Crystal  Space group  Case  Functional  Remark  Result  experimental value
ferrous selenide  P4/nmm, #129  -  rev-vdW-DF2  doubtful  density of states within about 0.2 eV of the Fermi level 0.752 states/eV per atom; mean Fermi velocity 2.487 10⁵ m/s  -
GeSn2SiO8  P2/m, #10  -  DFT-PBEsol  -  formation energy -1.91 eV/atom  -
Ca2In  Pnma  (010) surface, 8.0 Å film  DFT-PBEsol  doubtful  density of states within about 0.2 eV of the Fermi level 0.950 states/eV per atom  -
Nb  -  (110) film, about 9 Å thick  DFT-PBE  -  density of states within about 0.2 eV of the Fermi level 1.346 states/eV per atom  -
Na2SbPN4  I-4, #82  -  PET-MAD-S 1.6 (machine-learned potential)  -  formation energy -0.37 eV/atom  -
Pb2SSe  P4/mmm  (110) surface, 12.0 Å film  DFT-PBEsol  -  surface energy 0.24 J/m2  -
HfTiMo2Si4  C2/m  neutral Ti-on-Mo antisite, 32-atom cell  DFT-PBEsol  -  density of states within about 0.4 eV of the Fermi level 0.450 states/eV per atom  -
Bi2ZrSr  R-3m, #166  (11-20)-oriented surface, t_film = 6.5 Å  DFT-PBEsol  -  mean distance to the nearest neighbour 3.032 Å; distance between the film's outermost nuclei 5.035 Å; shortest distance between two atoms 2.915 Å  -
fcc titanium  -  (110)-oriented surface, t_film = 4.3 Å  DFT-PBEsol  -  work function 3.48 eV  Ti (P63/mmc): work function 4.33 eV
FeCr3Co2O8  R-3m, #166  -  SevenNet-0 (machine-learned potential)  not the ground state  transverse speed of sound in a polycrystal 2.998 km/s; elastic Debye temperature 453.1 K  -
zinc-blende gallium monoarsenide  -  (110)-oriented surface, t_film = 16.3 Å  DFT-PBE  -  ionization energy 4.91 eV  ionisation energy 5.56 eV ((110) face)
ZnCdS2  P-4m2, #115  point defect Cd_Zn (q = 0), vs. pure elements, 32 atoms/cell  DFT-PBEsol  -  formation energy 0.39 eV  -